Simulation summary

Task: estimate the r2SCAN meta-GGA result for MnCoAl [P4mm].
Answer: enthalpy of formation -0.35 eV atom⁻¹

Task: estimate the r2SCAN meta-GGA result for Hf7VPd8InSn7 [F-43m].
Answer: bulk elastic modulus 129 GPa

Task: estimate the r2SCAN meta-GGA result for Mg3Fe3SnGe2 [Pmmn].
Answer: G 39 GPa and Young's modulus E 101 GPa

Q: What does r2SCAN+U+rVV10 give for CoSnF7 [R-3]?
A: The magnetic moment is 0.00 μB per atom.

Task: estimate the r2SCAN meta-GGA result for V$_5$Ru$_2$Pt$_3$ [C2/m].
Answer: enthalpy of formation -0.49 eV atom⁻¹

Q: What does r2SCAN+U+rVV10 give for Pb3MnO4 [P63/m]?
A: The magnetic moment is 0.00 μB per atom.

Task: estimate the r2SCAN meta-GGA result for CaGa$_2$Te$_4$ [I422].
Answer: magnetic moment 0.00 μB per atom

Q: What does r2SCAN+rVV10 give for Ti$_2$TaS$_5$ [Aem2]?
A: The magnetic moment is 0.00 μB per atom.

Q: What does r2SCAN meta-GGA give for LaMg2GaO5 [P-1]?
A: The density is 5.16 g/cc and the cohesive energy is 5.59 eV atom⁻¹.

Task: estimate the r2SCAN meta-GGA result for Pt$_2$Au$_2$IrO$_5$ [P4/mbm].
Answer: enthalpy of formation -0.17 eV atom⁻¹

Task: estimate the r2SCAN meta-GGA result for RbNdTa$_2$O$_6$ [P2$_1$/c] (remark: 4f moments left out).
Answer: magnetic moment 0.00 μB per atom

Q: What does r2SCAN meta-GGA give for Co$_4$Sn$_5$ [P2/m]?
A: The density is 6.36 g/cc, the formation energy ΔE$_{cp}$ relative to the most competing phases is 62 meV atom⁻¹, the cohesive energy is 3.85 eV atom⁻¹ and the D(E$_F$) is 0.38 per eV per atom.

Task: estimate the r2SCAN meta-GGA result for V4Co2AlB12 [Immm].
Answer: bulk elastic modulus 286 GPa

Experiment gives CuO (Cc) a volume of 10.16 Å³/atom (diffraction).
Q: What does HSE06 hybrid DFT give for CuO [C2/c]?
A: The volume per atom is 9.7 Å³/atom.

Task: estimate the r2SCAN+rVV10 result for Si2CO6 [I4/m].
Answer: volume per atom 13.6 Å³/atom

Q: What does r2SCAN meta-GGA give for Ti$_5$Mo$_2$ [R$\bar{3}$m]?
A: The enthalpy of formation is -0.03 eV atom⁻¹.